First-principles data

## Ni3CoSi4 (Pm, monoclinic)
r2SCAN meta-GGA results
volume per atom: 11.8 Å^3/atom

## Ru2SrBaRa2O9 (P63/mmc, hexagonal)
r2SCAN meta-GGA results
crystal density: 7.13 g/cm3
energy relative to the most stable decomposition products: -1 meV/atom
E_coh per atom: 5.27 eV/atom

## MgLa2S4 (Fd-3m, cubic)
HSE06 hybrid DFT results
theoretical bandgap energy: 2.53 eV

## diyttrium carbide (P-3m1, trigonal), (01-13) surface
r2SCAN meta-GGA results
E_vac − EF: 2.84 eV
experiment: Y2C (R-3m): work function = 2.9 eV (polycrystal, photoelectron spectroscopy)

## CaBaSiO4 (Pnma, orthorhombic)
an estimate of Ce³⁺'s light (r2SCAN+U ΔSCF and a learned potential's force constants, scaled to measurement) results
remark: in a strongly distorted host
predicted energy of the 5d–4f luminescence of Ce³⁺: 3.03 eV

## TaHf2N3 (I4/mmm, tetragonal)
r2SCAN meta-GGA results
crystal density: 14.25 g/cm3
energy relative to the most stable decomposition products: 148 meV/atom
E_coh per atom: 7.45 eV/atom
total density of states (TDOS) at EF: 0.32 per eV per atom

## In3Li3SiTe4Se4 (P2, monoclinic)
an optimally tuned hybrid (PBE-based) results
optimally tuned αSR: 35.4 %
spread Ω of the Wannier function used in the optimal tuning: 3.19 Å²

## Hf2BAsO8 (C2)
r2SCAN meta-GGA results
crystal density: 8.45 g/cm3
E_coh per atom: 6.42 eV/atom